Simulation summary

trigonal Zn4HgCdS6 (P3m1) was studied in HSE06, where its calculated bandgap equals 1.81 eV.

Mo4ZnGaC2 (P-6m2) was studied in r2SCAN, where its intrinsic resistivity at 300 K equals 25.7 μΩ-cm.

Within r2SCAN, InAl3As3N (Pm) is found to have a lowest Γ-point phonon frequency excluding acoustic modes (imaginary reported as negative) of -44.18 cm⁻¹.

Within LDA, tetragonal ordered In0.5Al0.5Sb0.25As0.75 (P-4m2) (+1.5% uniaxial strain along [001]) is found to have a lowest Γ-point phonon frequency excluding acoustic modes (imaginary reported as negative) of 36.30 cm⁻¹.

Within vdW-DF3-opt2, rhombohedral ordered Cd0.4Zn0.6S0.6Se0.4 (R3m) is found to have a calculated bandgap of 0.59 eV.

Within r²SCAN+D3(BJ), monoclinic C2F6S (P21/m) (at 1 GPa) is found to have a maximum distance from F to its first-shell neighbors of 1.569 Å and a volume change of -7.273 %.

tetragonal HgAg2SiS4 (I-42m) was studied in r2SCAN, where its formation energy from the elements equals -0.43 eV atom⁻¹.

Within PBEsol, tetragonal SnZnP2 (P-4m2) is found to have a calculated minimum direct band gap of 0.541 eV. As measured, SnZnP2 (I-42d) has a band gap of 1.69 eV (295 K, band-to-band photoluminescence).

Within PBEsol+DMFT, NiBiIn4 (P4/mmm) is found to have a largest long-lived d-shell local moment in the paramagnetic state of 0.052 μB, a largest unscreened (instantaneous) d-shell local moment of 0.959 μB and a mass enhancement m*/m of 1.092.

monoclinic InTlCaBr4 (Cm) was studied in evGW0@r²SCAN, where its calculated bandgap equals 4.61 eV.

V3SnN (Pm-3m) was studied in vdW-DF3-opt2, where its volume per atom equals 12.8 Å^3/atom.

Within HSE06+D3, RuO4 (I-42m) (at 6 GPa) is found to have a unit cell dimension a of 4.084 Å, a c-axis lattice parameter of 7.643 Å, a density of 4.301 g/cm3, a mean distance to the closest neighbouring atom of 1.666 Å, a minimum distance from Ru to its nearest neighbors of 1.666 Å and a maximum distance from Ru to its first-shell neighbors of 1.666 Å. In experiments on RuO4 (orthorhombic) at ambient pressure, the density is 3.29 g/cm³ (294 K).

beta-HfMo2O8 (C2/c) (-1% biaxial strain in the (001) plane) was studied in B3PW91, where its calculated bandgap equals 4.66 eV.

Within r²SCAN+D3(BJ), Bi4S4I3Cl (P3m1) (remark: doubtful) is found to have a direction-averaged hole mass m_h (harmonic mean) of 0.682 m_0.

Cu3AgCl4 (I-42m) (+1.6% biaxial strain in the (001) plane, other dimensions held) was studied in evGW@r²SCAN, where its calculated bandgap equals 2.24 eV.

Within B3LYP, trigonal Hg3Cd3S2Se4 (P3m1) is found to have a calculated minimum direct band gap of 0.771 eV.